Q: What does DFT (PBEsol) give for chromium aluminum nitride (Cr4AlN3) (space group P63/mmc, #194)?
A: The theoretical density is 5.955 g cm⁻³, the mean nearest-neighbor separation is 2.061 Å, the length of lattice vector a is 2.837 Å, the c-axis length is 22.17 Å and the mean first-shell distance ⟨R⟩ for the Cr site is 1.999 Å.

Q: What does DFT (PBEsol) give for ilmenite-type magnesium metatitanate?
A: The theoretical density is 3.911 g cm⁻³, the mean nearest-neighbor separation is 1.899 Å, the length of lattice vector a is 5.050 Å, the c-axis length is 13.86 Å and the average of the 6 shortest interatomic distances from the Ti site is 1.978 Å.
Measurements on it find a density of 3.85 g/cm³ and a = 5.054, c = 13.898 Å (ilmenite, ceramic, hexagonal setting, X-ray diffraction).

Task: estimate the DFT (PBEsol) result for magnesium mercury telluride (MgHg3Te4) (space group Pm, #6).
Answer: theoretical density 6.871 g cm⁻³, mean nearest-neighbor separation 2.806 Å, length of lattice vector a 7.525 Å, b 4.600 Å, c-axis length 7.933 Å and cell angle beta (conventional cell) 90.00 degrees

Task: estimate the DFT (PBE) result for SrSnTi2O6 (space group P4/mmm).
Answer: theoretical density 5.384 g cm⁻³, mean nearest-neighbor separation 2.133 Å, length of lattice vector a 3.944 Å, c-axis length 7.893 Å and average of the 6 shortest interatomic distances from the Ti site 1.972 Å

Q: What does DFT (PBEsol) give for GeSiO4 (space group P21)?
A: The theoretical density is 2.923 g cm⁻³, the mean nearest-neighbor separation is 1.639 Å, the length of lattice vector a is 4.979 Å, the b is 8.457 Å, the c-axis length is 5.094 Å and the cell angle beta (conventional cell) is 119.3 degrees.

Q: What does rev-vdW-DF2 give for Sc4Se3Te3 (space group C2/m, #12)?
A: The theoretical density is 4.901 g cm⁻³, the mean nearest-neighbor separation is 2.727 Å, the length of lattice vector a is 19.92 Å, the b is 3.974 Å, the c-axis length is 6.867 Å and the cell angle beta (conventional cell) is 94.70 degrees.

Task: estimate the r2SCAN meta-GGA result for CdAc4HgGe2 (space group R-3m).
Answer: theoretical density 9.042 g cm⁻³, mean nearest-neighbor separation 3.428 Å, length of lattice vector a 5.620 Å, c-axis length 27.52 Å and average of the 14 shortest interatomic distances from the Cd site 3.671 Å

Q: What does DFT (PBEsol) give for SrPbF2I2 (space group R-3m, #166)?
A: The theoretical density is 5.616 g cm⁻³, the mean nearest-neighbor separation is 2.835 Å, the length of lattice vector a is 4.102 Å, the c-axis length is 35.71 Å and the average of the 6 shortest interatomic distances from the Pb site is 3.162 Å.